DFT results

tetragonal MnCuAs / PBE / electronic density of states near the Fermi level (within about 0.2 eV): 0.279 states/eV per atom / maximum local spin moment: 3.308 μB; vs observed: MnCuAs (tetragonal Cu2Sb type, P4/nmm): ordered moment = 3.6 μB (film, for Mn, 300 K, neutron diffraction)